{"formula": "Cu₂CdSiSe₂Te₂", "sg": "No. 5", "xc": "MACE-MPA-0 (machine-learned potential)", "mean atomic volume [Å³/atom]": 26.0}
{"formula": "TaTi2Ru", "sg": "P4/mmm", "xc": "TM", "mean atomic volume [Å³/atom]": 15.8}
{"formula": "tetradymite (Bi2Te2S)", "sg": "R-3m", "xc": "HSE06+D3(BJ)", "mean atomic volume [Å³/atom]": 29.5, "experimental value": "volume 32.29 Å³/atom (diffraction)"}
{"formula": "Li₂TlGaTe₄", "sg": "No. 82", "xc": "DFT (r2SCAN)", "mean atomic volume [Å³/atom]": 32.3}